rhombohedral Sb2 Se2 Te1 (space group No. 166), +2% (0001) biaxial strain by PBE+D3(BJ) => energy relative to the unstrained cell 5.333 meV/atom, mean in-plane stress, positive in tension 1.525 GPa
ε-InSe, -1.6% (0001) biaxial strain by PBE+D3(BJ) => volume 28.7 Å³ per atom
cubic In3 Li1 (space group No. 221) by DFT (PBEsol) (remark: doubtful) => mean Fermi velocity 11.59 10⁵ m/s
tetragonal C1 Hf2 O2 (space group No. 119), 3 GPa by PET-MAD-S 1.6+D3(BJ) (machine-learned potential) => volume 13.7 Å³ per atom
monoclinic Br1 Ca1 Cl1 (space group No. 10), +2.4% biaxial strain in (001), no Poisson relaxation by HSE06 hybrid DFT => calculated band gap 6.16 eV
InGaS2 (space group R3m), on the lattice of InGaSe2 by PBE+D3(BJ) => elastic constant C33 6.93 GPa, elastic constant C44 5.81 GPa
hexagonal Mg1 N2 Sn1 (space group No. 187), at the lattice parameters of MgGeN2 by DFT (PBE) => calculated band gap 0.18 eV [experimental value: unstrained Mg1 N2 Sn1 (alloy, Fm-3m): band gap 2.3 eV]
tetragonal Cd2 Sc3 Ta3 (space group No. 115), -1% (100) biaxial strain by PET-OMat-S (machine-learned potential) => energy relative to the unstrained cell 1.397 meV/atom, mean in-plane stress, positive in tension -1.135 GPa
orthorhombic Ca1 O6 Pb1 Zr2 (space group No. 25) by DFT (PBEsol) (remark: doubtful) => mean electron effective mass 0.89 electron masses
Tl4O3, sheet, -1% biaxial strain in its plane by DFT (PBEsol) => electron affinity 3.58 eV
Al3NPAs (space group P3m1), +1.5% uniaxial strain along [0001], other dimensions held by vdW-DF-cx => energy relative to the unstrained cell 2.346 meV/atom, uniaxial stress, positive in tension 2.857 GPa
monoclinic Cl4 Ti1 (space group No. 13) by PBE+D3(BJ) (remark: without LO-TO splitting) => highest zone-center phonon frequency 442 cm⁻¹
monoclinic Nb1 O5 Ta1 (space group No. 11), -1.5% (001) biaxial strain by PET-MAD-S 1.6 (machine-learned potential) => volume 13.7 Å³ per atom
TaNb2N3 (space group P21/m) by DFT (PBE) => density of states within about 0.4 eV of the Fermi level 0.412 states/eV per atom
rutile TiO2 (space group P42/mnm), -2% biaxial strain in the (001) plane by GFN1-xTB (tight binding) => hole mass (harmonic mean over directions) 0.797 m_e, energy relative to the unstrained cell 6.035 meV/atom, mean in-plane stress, positive in tension -5.443 GPa [experimental value: unstrained TiO2 (anatase, I41/amd): hole mass 0.8 m_e (298 K)]
cubic O3 Ti1 Y1 (space group No. 221) by DFT (PBE) => density of states within about 0.2 eV of the Fermi level 0.387 states/eV per atom
tetragonal Co1 Fe4 Ni2 Pt1 (space group No. 99) by EAM (force field) (remark: doubtful: it relaxed to a cell whose proportions differ from the given one's by over 8%) => shear modulus (Hill average) 61.79 GPa, Young's modulus (Hill average) 165.7 GPa, elastic constant C11 211.0 GPa, elastic constant C12 167.1 GPa, elastic constant C13 154.5 GPa, elastic constant C33 190.6 GPa
tetragonal Ce1 La1 Sb2 Te2 (space group No. 99), under uniaxial strain of -0.5% in the [100] direction by DFT (PBEsol) => net magnetic moment 0.10 μB per atom
VNbO4 (space group Cmmm) by DFT (PBE) => net magnetic moment 0.31 μB per atom
orthorhombic Au1 Ba2 Sb1 Te4 (space group No. 47) by LAK (remark: doubtful: it includes the strain energy of another functional's geometry) => formation energy -0.79 eV per atom
ilmenite-type AgBiO3, under uniaxial strain of +2.4% in the [0001] direction by r2SCAN meta-GGA => lattice constant a 5.651 Å, lattice constant c 16.17 Å, density 8.127 g/cm³, mean distance to the nearest neighbour 2.165 Å, shortest distance from O to its first shell of neighbours 2.118 Å, longest distance from O to its first shell of neighbours 2.353 Å [experimental value: unstrained AgBiO3 (R-3): a = 5.641, c = 16.118 Å (neutron powder diffraction); unstrained AgBiO3 (ilmenite-type, R-3): density 8.18 g/cm³ (296 K, from unit cell, neutron powder diffraction)]
orthorhombic Co1 F8 Mg3 (space group No. 65), +1% (100) biaxial strain by DFT (PBEsol) => largest spin moment on one atom 2.686 μB, energy relative to the unstrained cell 1.283 meV/atom, mean in-plane stress, positive in tension 2.458 GPa
PtPd2NiSi4 (space group Pm) by MACE-MPA-0 (machine-learned potential) (remark: without LO-TO splitting) => highest zone-center phonon frequency 374 cm⁻¹
monoclinic Mo2 S6 W1 (space group No. 8) by HSE06@PBE => calculated smallest direct gap 1.955 eV
monoclinic Mo1 Se2 Te2 Ti1 (space group No. 6) by DFT (PBE) (remark: doubtful: it includes the strain energy of another functional's geometry) => formation energy -0.53 eV per atom
orthorhombic Hf1 La1 N1 O2 (space group No. 24) by r2SCAN meta-GGA => mean electron effective mass 0.67 electron masses
tetragonal Ge2 Hf1 O8 Sn1 (space group No. 119) by MACE-MPA-0 (machine-learned potential) => formation energy -2.20 eV per atom
monoclinic Ba2 Mn1 O6 Ru1 (space group No. 12) by r2SCAN meta-GGA => largest spin moment on one atom 4.140 μB
orthorhombic Ag3 Bi1 Ga1 Ni3 (space group No. 25), 5 GPa by DFT (PBEsol) => longest distance from Ag to its first shell of neighbours 2.925 Å, change in volume -4.961 %
Bi5 Sb1 Se1 Te8, 2D sheet by r2SCAN meta-GGA => calculated band gap 1.07 eV
monoclinic Ga1 P2 Rb3 (space group No. 15), at the lattice parameters of K3GaP2 by DFT (PBE) => calculated smallest direct gap 1.327 eV
zinc-blende CdS (space group F-43m), -3% biaxial strain in the (001) plane, other dimensions held by DFT (PBEsol) => energy relative to the unstrained cell 20.52 meV/atom, mean in-plane stress, positive in tension -4.506 GPa